Simulation summary

CHGNet 0.3.0 (machine-learned potential) run on chalcopyrite MgSiN2 (I-42d), -2.4% biaxial strain in the (001) plane finished: lowest zone-center optical phonon frequency (negative if imaginary) = 250.4 cm^-1
rev-vdW-DF2 run on ordered GaTe0.5Se0.5 (R3m) finished: mean atomic volume = 27.8 A^3/atom
PBEsol run on In4PAs3 (Pmm2) finished: mean atomic volume = 27.5 A^3/atom
PBEsol run on HfTiO4 (C2/m), +3% biaxial strain in the (001) plane finished: electron effective mass m* = 2.50 m_e
LAK run on cubic perovskite LaAlO3, +1% equibiaxial strain in (001) finished: mean atomic volume = 11.2 A^3/atom [experiment: unstrained LaAlO3 (Pm-3m): volume = 11.11 Å³/atom (diffraction)]
PBE run on ordered MgSn0.5Si0.5O3 (R3), fixed Mg2GeSiO6 cell (remark: without LO-TO splitting) finished: highest optical phonon frequency at Γ = 738 cm^-1
vdW-DF-cx run on sodium niobium selenide NaNbSe2 (P63/mmc), +2.4% equibiaxial strain in (0001) finished: lowest zone-center optical phonon frequency (negative if imaginary) = 44.36 cm^-1
PW91 run on intermetallic TaRu3 (Pm-3m) finished: theoretical E_gap = 0.00 eV